- CoNi2Cu2 (space group P-3m1), Pd substituting for Co, 1 in 7: r2SCAN lattice constant a 2.492 Å, unit-cell parameter c 10.27 Å, average bond length at the dopant site (12 nearest neighbors) 2.533 Å, relative change in volume per atom 1.288 %
- Ta3W3C2N4 (space group P3m1), Cl substituting for N (site 3 of 4), 1 in 16: r2SCAN lattice constant a 2.936 Å, unit-cell parameter c 17.27 Å, average bond length at the dopant site (6 nearest neighbors) 2.326 Å, relative change in volume per atom 1.773 %
- SrVO3 (space group P21/m): r2SCAN lattice constant a 5.835 Å, cell parameter along the b axis 4.002 Å, unit-cell parameter c 6.917 Å
- HfZr2Ta3N6 (space group P3m1): r2SCAN lattice constant a 3.048 Å, unit-cell parameter c 16.67 Å
- ZnWO4 (space group P21/c): r2SCAN lattice constant a 5.542 Å, cell parameter along the b axis 4.674 Å, unit-cell parameter c 5.565 Å, crystallographic density Dx 7.804 g/cm³, nearest-neighbor distance averaged over all atoms 1.907 Å, conventional-cell β 112.4 degrees; vs expt.: ZnWO4 (sanmartinite, P2/c): density = 7.872 g/cm³ (X-ray density)
- Fr2TlAlF6 (space group Fm-3m), Si substituting for Al, 1 in 4: r2SCAN lattice constant a 9.212 Å, average bond length at the dopant site (6 nearest neighbors) 1.700 Å, relative change in volume per atom 2.580 %
- orthorhombic GdAlO3, Ge at the Al position (Ge_{Al}), 1/8 substitution: PBEsol lattice constant a 5.309 Å, cell parameter along the b axis 7.451 Å, unit-cell parameter c 5.255 Å, average bond length at the dopant site (6 nearest neighbors) 1.895 Å, relative change in volume per atom 0.819 %
- TiPtAl (space group P63/mmc), Ge substituting for Al, 1 in 12: r2SCAN lattice constant a 4.404 Å, unit-cell parameter c 5.447 Å, average bond length at the dopant site (11 nearest neighbors) 2.759 Å, relative change in volume per atom 0.209 %
- Mo3N2 (space group R-3m): r2SCAN lattice constant a 2.850 Å, unit-cell parameter c 23.89 Å
- Zn3SSe2 (space group I-4m2), As at the Se position (As_{Se}), 1/10 substitution: r2SCAN lattice constant a 3.925 Å, unit-cell parameter c 16.85 Å, average bond length at the dopant site (4 nearest neighbors) 2.414 Å, relative change in volume per atom -0.051 %
- In2BiSbTe4 (space group P2/m), P substituting for Te (next to 2 Bi, 3 In and 1 Sb), 1 in 16: r2SCAN (remark: doubtful: the cells may differ in a second way, such as a distortion that only some of them made, so their differences needn't come from the stated change) lattice constant a 7.785 Å, cell parameter along the b axis 4.473 Å, unit-cell parameter c 7.828 Å, average bond length at the dopant site (6 nearest neighbors) 2.960 Å, relative change in volume per atom -2.587 %
- ZrTiTe4 (space group P2/m), In substituting for Ti, 1 in 4: r2SCAN+D3(BJ) lattice constant a 6.647 Å, cell parameter along the b axis 3.944 Å, unit-cell parameter c 6.805 Å, average bond length at the dopant site (6 nearest neighbors) 2.969 Å, relative change in volume per atom 2.973 %
- Ta2VSi2 (space group P4/mbm): r2SCAN lattice constant a 6.460 Å, unit-cell parameter c 3.554 Å
- MgPt2In (space group I4/mmm): r2SCAN lattice constant a 4.188 Å, unit-cell parameter c 7.518 Å
- α-SnF2 (space group C2/c): PBEsol lattice constant a 12.82 Å, cell parameter along the b axis 4.966 Å, unit-cell parameter c 13.86 Å; vs expt.: a = 13.353, b = 4.907, c = 13.786 Å (diffraction, on the paper's own axes)
- MgVO2 (space group C2/m): r2SCAN lattice constant a 5.067 Å, cell parameter along the b axis 3.024 Å, unit-cell parameter c 5.289 Å
- cuprite (Cu2O), Na at the Cu position (Na_{Cu}), 1/16 substitution: HSE06 lattice constant a 4.320 Å, average bond length at the dopant site (2 nearest neighbors) 2.141 Å, relative change in volume per atom 2.514 %
- SnGeSi10 (space group Pmm2), Co at the Si position (Co_{Si}) (site 7 of 10), 1/20 substitution: r2SCAN lattice constant a 3.913 Å, cell parameter along the b axis 3.907 Å, unit-cell parameter c 16.50 Å, average bond length at the dopant site (4 nearest neighbors) 2.243 Å, relative change in volume per atom -1.761 %
- La4SbTe7 (space group P-4m2), I at the Te position (I_{Te}) (site 2 of 5), 1/14 substitution: r2SCAN lattice constant a 4.558 Å, unit-cell parameter c 18.71 Å, average bond length at the dopant site (8 nearest neighbors) 3.323 Å, relative change in volume per atom 0.782 %
- ordered Mg0.125Cd0.125Zn0.75S (space group P-42m), In at the Zn position (In_{Zn}) (site 1 of 3), 1/12 substitution: r2SCAN lattice constant a 5.528 Å, unit-cell parameter c 11.09 Å, average bond length at the dopant site (4 nearest neighbors) 2.628 Å, relative change in volume per atom 2.750 %
- Y2CoPdC (space group P4/mmm), Zn substituting for Pd, 1 in 6: r2SCAN lattice constant a 4.967 Å, unit-cell parameter c 3.576 Å, average bond length at the dopant site (8 nearest neighbors) 3.093 Å, relative change in volume per atom 0.234 %
- NbRhPtCu (space group I-4m2), Fe substituting for Rh, 1 in 8: r2SCAN lattice constant a 3.923 Å, unit-cell parameter c 7.507 Å, average bond length at the dopant site (12 nearest neighbors) 2.719 Å, relative change in volume per atom -0.237 %
- Gd3InO6 (space group R-3), Zr at the In position (Zr_{In}) (site 2 of 2), 1/4 substitution: PBEsol lattice constant a 9.618 Å, unit-cell parameter c 11.13 Å, average bond length at the dopant site (6 nearest neighbors) 2.121 Å, relative change in volume per atom 0.243 %
- Ti6C5, (110)-oriented slab, around 9 Å in thickness: PBEsol lattice constant a 5.261 Å, cell parameter along the b axis 5.271 Å, nearest-neighbor distance averaged over all atoms 2.020 Å, z_max − z_min of the atomic positions 7.734 Å
- TaPd3 (space group P63/mmc): r2SCAN lattice constant a 5.504 Å, unit-cell parameter c 4.640 Å, crystallographic density Dx 13.65 g/cm³, nearest-neighbor distance averaged over all atoms 2.733 Å, minimum interatomic distance 2.727 Å
- TiAl3-type Pd3In (space group I4/mmm), Ag substituting for Pd (site 1 of 2), 1 in 24: r2SCAN lattice constant a 4.141 Å, unit-cell parameter c 7.492 Å, average bond length at the dopant site (12 nearest neighbors) 2.852 Å, relative change in volume per atom 0.447 %
- Ti6CoGa2 (space group P-62m), Mn substituting for Ti (14-fold site), 8.33% Mn: r2SCAN lattice constant a 7.278 Å, unit-cell parameter c 3.086 Å, average bond length at the dopant site (2 nearest neighbors) 2.470 Å, relative change in volume per atom -0.849 %
- orthorhombic SiS2, Ir at the Si position (Ir_{Si}), 1/16 substitution: r2SCAN+rVV10 lattice constant a 5.497 Å, cell parameter along the b axis 9.541 Å, unit-cell parameter c 5.610 Å, average bond length at the dopant site (4 nearest neighbors) 2.232 Å, relative change in volume per atom 0.815 %
- La4Bi3Te (space group I4/mmm), Fe at the Bi position (Fe_{Bi}) (site 1 of 2), 1/12 substitution: r2SCAN lattice constant a 6.591 Å, unit-cell parameter c 13.20 Å, average bond length at the dopant site (6 nearest neighbors) 2.965 Å, relative change in volume per atom -1.150 %
- TaSe2 (space group Cm), I substituting for Se (site 1 of 2), 1 in 24: r2SCAN+D3(BJ) lattice constant a 5.991 Å, cell parameter along the b axis 3.456 Å, unit-cell parameter c 6.796 Å, average bond length at the dopant site (3 nearest neighbors) 2.861 Å, relative change in volume per atom 1.542 %
- Bi3GaS3Te3 (space group Pm): r2SCAN+rVV10 lattice constant a 7.130 Å, cell parameter along the b axis 4.118 Å, unit-cell parameter c 10.62 Å, crystallographic density Dx 6.551 g/cm³, nearest-neighbor distance averaged over all atoms 2.678 Å, conventional-cell β 107.2 degrees
- picotpaulite (Fe2TlS3): r2SCAN lattice constant a 8.959 Å, cell parameter along the b axis 10.58 Å, unit-cell parameter c 5.093 Å; vs expt.: a = 9.083, b = 10.754, c = 5.412 Å (diffraction, on the paper's own axes)